Computed values

At the PBEsol level, monoclinic Li4ZnGeO4 (C2/m) shows a heat of formation of -1.50 eV atom⁻¹.
At the MACE-MPA-0 (machine-learned potential) level, monoclinic ZnSnO2 (Pm) (remark: doubtful: it includes the strain energy of another functional's geometry) shows a heat of formation of -1.32 eV atom⁻¹.
According to PBEsol, B20 CoGe (P213) (remark: doubtful: it includes the strain energy of another functional's geometry) has a heat of formation of -0.29 eV atom⁻¹.
At the PBEsol level, orthorhombic Ti3SiO4 (Imm2) shows a heat of formation of -2.22 eV atom⁻¹.
At the PBEsol level, orthorhombic TiTaSi2 (Pmm2) shows a heat of formation of -0.46 eV atom⁻¹.
At the PBEsol level, trigonal CoNiSn2 (P-3m1) shows a heat of formation of -0.20 eV atom⁻¹.
At the PBE level, tetragonal ordered CsCl0.5Br0.5 (P4/mmm) shows a heat of formation of -1.89 eV atom⁻¹.
At the r²SCAN level, trigonal HfNbPtSe6 (P3m1) (remark: doubtful: it includes the strain energy of another functional's geometry) shows a heat of formation of -0.95 eV atom⁻¹.
According to r²SCAN+rVV10, Fe2PtPd (Pmmm) (remark: doubtful: it includes the strain energy of another functional's geometry) has a heat of formation of -0.23 eV atom⁻¹.
At the PBEsol level, CdSnO3 (R32) shows a heat of formation of -1.48 eV atom⁻¹.
At the r²SCAN+rVV10 level, orthorhombic Pb3C2Ge (Imm2) (remark: doubtful: it includes the strain energy of another functional's geometry) shows a heat of formation of 1.12 eV atom⁻¹.
According to rev-vdW-DF2, trigonal NbReS3Se (P3m1) (remark: doubtful: it includes the strain energy of another functional's geometry) has a heat of formation of -0.74 eV atom⁻¹.
According to r²SCAN+rVV10, monoclinic PdNiGeSi (Pm) (remark: doubtful: it includes the strain energy of another functional's geometry) has a heat of formation of -0.37 eV atom⁻¹.
According to PET-MAD-S 1.6 (machine-learned potential), 3R-CaSi2 (started as R-3m (form 1)) has a heat of formation of -0.42 eV atom⁻¹. As measured, CaSi2 (6-layer polytype, R-3m) has a formation enthalpy of -113.4 kJ/mol (powder, 298 K, Knudsen effusion mass spectrometry and microbalance).
At the revTPSS level, Al3As2Sb (C222) (remark: doubtful: it includes the strain energy of another functional's geometry) shows a heat of formation of -0.30 eV atom⁻¹.
According to PBE, tetragonal Hf2ZrMoN4 (P4mm) has a heat of formation of -1.36 eV atom⁻¹.
According to PBE, Ga5SbP2As4 (R3) (remark: doubtful: it includes the strain energy of another functional's geometry) has a heat of formation of -0.16 eV atom⁻¹.
According to MACE-MPA-0 (machine-learned potential), PtCu (Cmmm) has a heat of formation of -0.10 eV atom⁻¹.
According to r²SCAN, TaNb2Bi3 (Cm) has a heat of formation of 0.35 eV atom⁻¹.
At the MACE-MPA-0 (machine-learned potential) level, monoclinic HfSnP2I2 (Pm) (remark: doubtful: it includes the strain energy of another functional's geometry) shows a heat of formation of -0.39 eV atom⁻¹.
According to r²SCAN, tetragonal Ba2BiNbO6 (P4/mmm) has a heat of formation of -2.55 eV atom⁻¹.
At the PBEsol level, LaIn3 (Pm-3m) shows a heat of formation of -0.53 eV atom⁻¹. Experiment gives LaIn3 (Pm-3m) a formation enthalpy of -49.94 kcal/mol (AuCu3 type, 298 K, DTA).
At the PBE level, tetragonal Ti2MnIr (P4/mmm) shows a heat of formation of -0.69 eV atom⁻¹.
At the PBEsol level, tetragonal Au5HBr4 (I4/mmm) (remark: doubtful: it includes the strain energy of another functional's geometry) shows a heat of formation of 0.00 eV atom⁻¹.
According to LDA, trigonal ordered CdSe0.5Te0.5 (P3m1) has a heat of formation of -0.43 eV atom⁻¹.
According to PBE, GaAlNP (P3m1) has a heat of formation of -0.42 eV atom⁻¹.
According to PBE+D3(BJ), hexagonal HfS2 (P63mc) has a heat of formation of -1.69 eV atom⁻¹.
According to r²SCAN, orthorhombic FePtB2 (Amm2) (remark: doubtful: it includes the strain energy of another functional's geometry) has a heat of formation of -0.04 eV atom⁻¹.
At the LDA level, MgY2O4 (I4/mmm) (remark: doubtful: it includes the strain energy of another functional's geometry) shows a heat of formation of -3.49 eV atom⁻¹.
At the revPBE level, orthorhombic ordered Hf0.2Zr0.2Ti0.6N (Imm2) (remark: doubtful: it includes the strain energy of another functional's geometry) shows a heat of formation of -1.55 eV atom⁻¹.
According to PBE, EuPdRuAs2 (P4/nmm) has a heat of formation of -0.74 eV atom⁻¹.
At the RPBE level, tetragonal LaNi2BiSi (I4mm) (remark: doubtful: it includes the strain energy of another functional's geometry) shows a heat of formation of -0.45 eV atom⁻¹.